r²SCAN+SOC gives Mo₄WNb₃ (No. 123) a density of states within about 0.4 eV of the Fermi level of 0.553 states/eV per atom. r2SCAN predicts that Ge substituting for Al in cubic Laves phase LaAl2 (Fd-3m) (1 in 16) has a density of states within about 0.4 eV of the Fermi level of 0.540 states/eV per atom. r²SCAN+SOC predicts that CoHfSi (No. 62) has a density of states within about 0.4 eV of the Fermi level of 0.638 states/eV per atom. vdW-DF gives Ni substituting for Al in MoAl12 (Im-3) (8.33% Ni) a density of states within about 0.4 eV of the Fermi level of 0.513 states/eV per atom. rev-vdW-DF2 gives Sn₂CuNi (No. 51) a density of states within about 0.4 eV of the Fermi level of 0.483 states/eV per atom. r2SCAN gives Nb15ReRh16 (I4/mmm) a density of states within about 0.4 eV of the Fermi level of 0.755 states/eV per atom. r2SCAN predicts that As substituting for Si (5-fold site) in Ca2Pt4GaSi3 (C222) (1 in 9) has a density of states within about 0.4 eV of the Fermi level of 0.387 states/eV per atom. r2SCAN predicts that Ba3Ta2TiO9 (P-3m1) has a density of states within about 0.4 eV of the Fermi level of 0.246 states/eV per atom. PBEsol gives the Pt_{Co} defect (site 1 of 8) in Ni₃Co₈Rh₅ (No. 156) (with 12.5% platinum) a density of states within about 0.4 eV of the Fermi level of 1.192 states/eV per atom, a spin polarisation near the Fermi level of -26.59 %, a net spin moment of the cell of 16.04 μB and a largest spin moment on one atom of 1.873 μB. In experiments on FeAl (Pm-3m), the ordered moment is 0 μB (for Fe). HSE06 gives FeAl (Pm-3m) a density of states within about 0.4 eV of the Fermi level of 0.765 states/eV per atom, a spin polarisation near the Fermi level of -82.99 % and a largest spin moment on one atom of 0.987 μB. WC predicts that Y3Pd8Au (Cm) has a density of states within about 0.4 eV of the Fermi level of 0.496 states/eV per atom. HSE06 gives the Ag_{Zn} defect in Al₃ZnRu₂ (No. 123) (1 in every 4 substituted) (remark: doubtful) a density of states within about 0.4 eV of the Fermi level of 0.208 states/eV per atom. r2SCAN predicts that the neutral V_{Au} defect (4-fold site) in Zn₄Au₃RhLa₂ (No. 115) (30-atom host supercell) has a density of states within about 0.4 eV of the Fermi level of 0.574 states/eV per atom. LDA predicts that Bi₄InAlSr₂ (No. 51) has a density of states within about 0.4 eV of the Fermi level of 0.476 states/eV per atom. r2SCAN predicts that IrTaGe (No. 62) has a density of states within about 0.4 eV of the Fermi level of 0.308 states/eV per atom. HISS predicts that the neutral v_{Zr} defect in WV₃Zr₂ (No. 166) (24-atom host supercell) has a density of states within about 0.4 eV of the Fermi level of 0.945 states/eV per atom. BEEF-vdW predicts that Ge₇Si₄C₃ (No. 160) has a density of states within about 0.4 eV of the Fermi level of 0.079 states/eV per atom. HSEsol predicts that Ni₃Si (No. 221) has a density of states within about 0.4 eV of the Fermi level of 0.411 states/eV per atom. PBEsol predicts that Pb₂SnPd₉ (No. 164) has a density of states within about 0.4 eV of the Fermi level of 0.456 states/eV per atom and an energy of mixing from Pd3Sn and Pd3Pb in the Pm-3m structure of 1.599 meV/atom. r2SCAN gives Mn₃Si (No. 166) a density of states within about 0.4 eV of the Fermi level of 0.797 states/eV per atom, a spin polarisation near the Fermi level of -34.23 %, a shear modulus (Hill average) of 83.59 GPa, a Young's modulus (Hill average) of 212.2 GPa, an elastic constant C11 of 317.1 GPa and an elastic constant C12 of 92.05 GPa. rMS-RPBEl predicts that the In_{Pd} defect in PdTe₂ (No. 164) (1 in every 9 substituted) has a density of states within about 0.4 eV of the Fermi level of 0.495 states/eV per atom. HSE12s predicts that the neutral Snᵢ defect in Sn₃Pt₄MgCa₂ (No. 115) (30-atom host supercell) has a density of states within about 0.4 eV of the Fermi level of 0.354 states/eV per atom. HSE06 gives the neutral V_{Ga} defect in Ga₂ZnAuSc₄ (No. 166) (32-atom host supercell) a density of states within about 0.4 eV of the Fermi level of 0.482 states/eV per atom. PBEsol predicts that the neutral V_{Sb} defect (site 1 of 5) in In₆AsSb₅ (No. 99) (24-atom host supercell) has a density of states within about 0.4 eV of the Fermi level of 0.445 states/eV per atom. vdW-DF predicts that the neutral V_{Ga} defect (site 1 of 2) in Ga₃Ba₂Si (No. 69) (24-atom host supercell) has a density of states within about 0.4 eV of the Fermi level of 0.555 states/eV per atom. PBEsol gives a neutral Al-on-Ni antisite in Hf4NiAl (I422) (24-atom cell) a density of states within about 0.4 eV of the Fermi level of 1.072 states/eV per atom. SG4 gives PtNi₅PdGe₄ (No. 156) a density of states within about 0.4 eV of the Fermi level of 0.554 states/eV per atom. optB86b-vdW predicts that the Sc_{Ta} defect in Co₄RhTa (No. 216) (1 in every 4 substituted) has a density of states within about 0.4 eV of the Fermi level of 1.363 states/eV per atom, a spin polarisation near the Fermi level of -57.69 %, a net spin moment of the cell of 23.47 μB and a largest spin moment on one atom of 1.435 μB. HSE12s predicts that the Au_{Hg} defect in HgNa₃F₆ (No. 146) (1 in every 4 substituted) (remark: doubtful: the average over energy may be far from the value at the Fermi level itself, and can even change the other way) has a density of states within about 0.4 eV of the Fermi level of 0.331 states/eV per atom. SG4 predicts that the neutral V_{Ta} defect in Al₃Ru₆Ta₂Ti (No. 164) (36-atom host supercell) has a density of states within about 0.4 eV of the Fermi level of 0.668 states/eV per atom. HISS predicts that the neutral As_{N} defect (site 2 of 3) in Ga₂NAs (No. 6) (24-atom host supercell) has a density of states within about 0.4 eV of the Fermi level of 0.032 states/eV per atom. WC gives the In_{Sn} defect (6-fold site) in Sn₈AgAu₆ (No. 148) (1 in every 16 substituted) a density of states within about 0.4 eV of the Fermi level of 0.395 states/eV per atom.